Computed values

Compound & Space group & Case & Theory & Remark & Result & observed \\
\hline
Sc2MnIr5B2 & P4/mbm & - & r²SCAN & - & largest site-resolved magnetic moment 3.74 μ_B; μ_0M 0.00 T; absolute value of the spin polarization at E_F 0.0 %; energy by which FM order is favored over the best competing order -19 meV per magnetic atom & saturation moment per atom = 0.12 μB (approximate) \\
Hf2Ni2Sn & P-3m1 & - & r²SCAN & - & density 10.85 g/cm3; ΔE vs. competing phases 209 meV atom⁻¹; cohesive energy 5.46 eV per atom; total density of states (TDOS) at E_F 0.16 per eV per atom & - \\
ordered GdCu2Ge0.5Si1.5 & P4/mmm & - & r²SCAN+rVV10 & - & formation enthalpy -0.6 eV per atom & - \\
Tl2CN2 (thallium carbodiimide) & C2/m & - & r²SCAN+rVV10 & - & density 7.12 g/cm3; ΔE vs. competing phases 97 meV atom⁻¹; cohesive energy 4.32 eV per atom & - \\
NiMn12Cl21F5 & P1 & - & r²SCAN+U+rVV10 & the magnetic order is undecided & largest site-resolved magnetic moment 4.48 μ_B; μ_0M 0.85 T; energy by which FM order is favored over the best competing order 0.0 meV per magnetic atom & - \\
LiCuO2 & C2/m & compare: structure & DFT-LDA & - & calculated LDA band gap 0.34 eV & - \\
AlOCl (aluminum oxychloride) & Pmmn & - & r²SCAN & - & formation enthalpy -2.6 eV per atom & formation enthalpy = -794.8 kJ/mol (powder, 298 K, solution calorimetry) \\
CaCu2SiS4 & I-42m & - & r²SCAN & - & formation enthalpy -1.0 eV per atom & - \\
CeAlSi & I4_1md & - & GGA-PBE & - & density 5.01 g/cm3; ΔE vs. competing phases -28 meV atom⁻¹; cohesive energy 4.71 eV per atom; total density of states (TDOS) at E_F 2.13 per eV per atom & - \\
monoclinic zirconia & - & - & GGA-PBEsol & - & calculated direct band gap 3.64 eV & smallest direct gap = 5.3 eV (monoclinic, electron energy loss spectroscopy) \\
B11 ZrAg & - & - & r²SCAN & - & modulus of rigidity (G) 51 GPa; Young's modulus 132 GPa & - \\
ZnTeO3 (zinc tellurite) & Pbca & - & r²SCAN & - & cell volume per atom 14 Å³ per atom & volume = 14.46 Å³/atom (diffraction) \\
CaAuP & F-43m & - & r²SCAN & - & formation enthalpy -0.7 eV per atom & - \\
Fe2NiPt & P4/mmm & - & r²SCAN & - & magnetization M 1.8 Bohr magnetons per atom & - \\
Cs2ThSe3 & C2/m & - & r²SCAN+rVV10 & - & magnetization M 0.0 Bohr magnetons per atom & - \\
LaRhO3 & Pnma & - & HSE & - & calculated band-gap energy 2.2 eV & band gap = 1.35 eV \\
powellite (calcium molybdate) & - & - & r²SCANh & - & formation enthalpy -2.7 eV per atom & formation enthalpy = -1541.4 kJ/mol (single crystal, 298 K) \\
Rb2Au6Pb & P-3m1 & - & r²SCAN & - & formation enthalpy -0.1 eV per atom & - \\
BiIrS & P2_13 & - & r²SCAN+D3 & - & calculated band-gap energy 1.0 eV & - \\
CrOF & P-3 & - & r²SCAN+rVV10 & - & cell volume per atom 11 Å³ per atom & - \\
Tl2Cu3Pd2PtO8 & Pmm2 & - & r²SCAN+rVV10 & - & cell volume per atom 12 Å³ per atom & - \\
Lu4P2S3 & Cm & - & r²SCAN & - & density 6.87 g/cm3; ΔE vs. competing phases 33 meV atom⁻¹; cohesive energy 5.72 eV per atom & - \\
CsIr(PO4)2 & C2/m & - & r²SCAN & - & formation enthalpy -1.9 eV per atom & - \\
GdPd2Hg & Fm-3m & - & r²SCAN & - & modulus of rigidity (G) 14.4 GPa; Young's modulus 41 GPa & - \\
Rb7Fe2F11 & C2/c & - & r²SCAN+U & - & cell volume per atom 19 Å³ per atom & - \\
Cs5Co2O7 & P-1 & - & r²SCAN+U & - & formation enthalpy -1.3 eV per atom & - \\
RbVWCl6 & P3m1 & - & r²SCAN+U & - & density 3.34 g/cm3 & - \\
Yb2Zr3O8 & C2/m & - & r²SCAN & - & modulus of rigidity (G) 55 GPa; Young's modulus 144 GPa & - \\
ZnSeO3 (zinc selenite) & R-3 & - & r²SCAN+rVV10 & - & ΔE vs. competing phases 45 meV atom⁻¹ & - \\
YNiMn2O6 & Pc & - & r²SCAN & - & formation enthalpy -2.3 eV per atom & - \\
Sr3MnO4 & Fmmm & - & r²SCAN+U & - & magnetization M 0.0 Bohr magnetons per atom & - \\
Fe3Rh & Fm-3m & - & r²SCAN & - & formation enthalpy -0.1 eV per atom & - \\